C20H8Cl2Mn2O8S2 (P-1) by r2SCAN+rVV10 -> bulk modulus 13 GPa
AlSnO3 (P-31m, #162) by PBEsol -> bulk modulus 109 GPa
MgHg3SSe3 (P3m1, #156) by LDA -> bulk modulus 67 GPa
NiPtSi2 (Pmc21) by r2SCAN -> bulk modulus 186 GPa
V2Ta4C3N3 (P3m1, #156), on the lattice of V2W4C3N3 by r2SCAN -> bulk modulus 398 GPa
CdV2O6 (Amm2, #38) by MACE-MPA-0+D3(BJ) (machine-learned potential) -> bulk modulus 53 GPa
Ti5NbC3 (P31m, #157) by PET-OMAD-S (machine-learned potential) -> bulk modulus 143 GPa
TiCoGa2 (Cmcm, #63), on the lattice of ZrCoGa2 by r2SCAN -> bulk modulus 96 GPa
Cd3ZnTe2Se2 (Pm, #6), P1 order with 58% unlike pairs by Stillinger-Weber (force field) -> bulk modulus 52 GPa
UGe3 (Pm-3m, #221) by rVV10 -> bulk modulus 98 GPa
Co3P2O8 (P-1, #2) by PBEsol -> bulk modulus 88 GPa; vs measured: Co3P2O8 (farringtonite-type monoclinic, P21/c): bulk modulus = 75 GPa (300 K, high-pressure powder XRD)
LiBSe2 (I-42d, #122) by PBEsol -> bulk modulus 58 GPa
Ti2WMoCo8 (P3m1) by r2SCAN (remark: doubtful) -> bulk modulus 208 GPa
RbK2Cu3Bi2 (R-3m, #166) by PET-MAD-S 1.6 (machine-learned potential) -> bulk modulus 21 GPa
SbCl3 (P-31m) by rVV10 -> bulk modulus 13 GPa
Li2TlNbO4 (I-42m, #121) by PBEsol -> bulk modulus 56 GPa
Sr3CoPtO6 (R-3c, #167) by PET-OMat-S (machine-learned potential) -> bulk modulus 110 GPa
Zr4CN (I-4m2, #119) by MACE-MPA-0 (machine-learned potential) -> bulk modulus 143 GPa
ilmenite-type ZnSnO3 by MACE-MPA-0 (machine-learned potential) -> bulk modulus 151 GPa
TiTaMoIr (F-43m) by PBEsol -> bulk modulus 253 GPa
MnGa2Al6 (P-62m, #189) by MACE-MPA-0 (machine-learned potential) -> bulk modulus 78 GPa
MgMo5Te8 (F-43m) by r2SCAN -> bulk modulus 84 GPa
Zr6C2N (P-31m) by SevenNet-0 (machine-learned potential) (remark: doubtful: the cell is unstable against strain in DFT) -> bulk modulus 143 GPa
Ta6W5Nb (Immm, #71) by MACE-MPA-0 (machine-learned potential) -> bulk modulus 269 GPa
ZrPd7 (Fm-3m, #225), at 3 GPa by SevenNet-l3i5 (machine-learned potential) -> bulk modulus 199 GPa
Nb5Pb (Cmmm, #65) by HSE06 -> bulk modulus 171 GPa
LiLuNiSi (F-43m) by B3LYP -> bulk modulus 99 GPa
half-Heusler LiInSn (F-43m) by PBEsol -> bulk modulus 40 GPa
La2PtNi3 (R-3m) by HSE06 -> bulk modulus 117 GPa
BaZn2O3 (Immm, #71) by LDA -> bulk modulus 144 GPa
Hf4GaGeC2 (P-6m2, #187) by r2SCAN -> bulk modulus 158 GPa
BaTlO3 (Pm-3m, #221) by LDA -> bulk modulus 123 GPa